Calculated properties

Within DFT (PBE), InGaAlSb$_{3}$ (#156) is found to have an incompressibility of 43 GPa. SrCo$_{2}$ZrO$_{6}$ (#123) (at 12 GPa) was studied in optB88-vdW (remark: doubtful), where its electronic density of states near the Fermi level (within about 0.2 eV) equals 0.393 states/eV per atom. Within DFT (PBE), PrFe$_{2}$Co$_{3}$Si$_{3}$ (#63) is found to have a ΔH$_{f}$ of -0.48 eV per atom. Experiment gives MoP (P-6m2) a volume of 14.35 Å³/atom (diffraction). MoP (P-6m2) was studied in DFT (LDA), where its cell volume per atom equals 13.9 Å³/atom.